1. As3 In4 Sb1 (space group Fmm2, orthorhombic): PET-OMat-S (machine-learned potential) atomic volume 31 Å3/atom
2. Au2 In1 (space group P63/mmc, hexagonal): LAK mean density of states in a window of roughly ±0.2 eV centred on EF 0.283 states/eV per atom
3. α-PbO (space group P4/nmm): SevenNet-l3i5 (machine-learned potential) (remark: doubtful: it includes the strain energy of another functional's geometry) formation energy per atom -1.1 eV per atom [lab value: formation enthalpy = -217.3 kJ/mol (litharge, 298 K)]
4. InGaS3 (space group R-3), -1.5% uniaxial strain along [0001]: HSE06@PBE theoretical direct band gap 1.365 eV [lab value: unstrained InGaS3 (P61): band gap = 2.73 eV (imaging spectroscopic ellipsometry)]
5. Ge1 Sb2 Te4 (space group R-3m, rhombohedral): LDA (remark: doubtful: it includes the strain energy of another functional's geometry) E − E(I-4m2) -12.75 meV per atom
6. alpha-Sr3P2O8 (space group R-3m, rhombohedral), +1.6% biaxial strain in the (0001) plane: MACE-MPA-0 (machine-learned potential) strain energy Es 3.473 meV per atom, average of the two in-plane principal stresses (tension taken as positive) 2.565 GPa
7. La2 O6 Sc1 Y1 (space group P3m1, trigonal): PBEsol (remark: doubtful) formation energy per atom -3.5 eV per atom
8. InAg3O2 (space group Cmce), -1% biaxial strain in the (100) plane: PET-OMat-S (machine-learned potential) (remark: doubtful: it relaxed to a cell whose proportions differ from the given one's by over 8%) strain energy Es 0.431 meV per atom, average of the two in-plane principal stresses (tension taken as positive) -0.283 GPa
9. S1 Se1 Zr1, nanosheet, +1% biaxial strain in its plane: rSCAN (remark: doubtful) ionization potential 6.3 eV
10. Al6 As1 P5 (space group P3m1, trigonal): GFN1-xTB (tight binding) atomic volume 21 Å3/atom
11. Ge1 O6 S2 (space group P21/c, monoclinic): PBE B0 43 GPa
12. Ge5 Si3 (space group P3m1, trigonal): PET-MAD-S 1.6 (machine-learned potential) atomic volume 22 Å3/atom
13. HfTiTa2Si8 (space group Pm): PBE mean density of states in a window of roughly ±0.4 eV centred on EF 0.420 states/eV per atom
14. Ge3 N8 Zr3 (space group R-3m, rhombohedral): PET-OMat-S (machine-learned potential) second-order elastic constant C44 56.96 GPa, Poisson's ratio (Voigt–Reuss–Hill average) 0.338, polycrystalline longitudinal sound velocity 6.703 km/s, polycrystalline transverse sound velocity 3.319 km/s, θD from the mean sound velocity 481.8 K
15. PbSi4C3Ge2 (space group R3m), at 6 GPa: r²SCAN+rVV10 volume strain εV -5.350 %
16. Br1 Cl1 Li2 (space group P3m1, trigonal): HSE06 theoretical direct band gap 6.395 eV
17. rock salt SrTe: PBE direction-averaged hole mass mh (harmonic mean) 0.353 m_0
18. Hf3 O8 Sn1 (space group P3m1, trigonal), +1.5% biaxial strain in the (0001) plane: SCAN (remark: doubtful) direction-averaged hole mass mh (harmonic mean) 1.786 m_0
19. Cr3 Mo4 N8 Ti1 (space group P3m1, trigonal), -1.5% biaxial strain in the (0001) plane: r2SCAN mean density of states in a window of roughly ±0.4 eV centred on EF 0.506 states/eV per atom, strain energy Es 9.621 meV per atom, average of the two in-plane principal stresses (tension taken as positive) -11.10 GPa
20. Ca2 Fe1 O6 Sb1 (space group P21/m, monoclinic), at 4.5 GPa: r²SCAN+rVV10 (remark: not the ground state) magnetization M 0.5 μB/atom
21. InBiNb2S4Se4, sheet: PW91 electron affinity (EA) 5.4 eV
22. Hf1 O6 Sr2 Ti1 (space group Amm2, orthorhombic), +3% biaxial strain in the (001) plane, other dimensions held: r2SCAN strain energy Es 26.88 meV per atom, average of the two in-plane principal stresses (tension taken as positive) 10.16 GPa
23. Ca2BiTaO6 (space group Pmm2): mBJ (remark: doubtful) CBM effective mass 3.04 m_0
24. Cu2CoSnSe4 (space group Fmm2): HSEsol magnetization M 0.0 μB/atom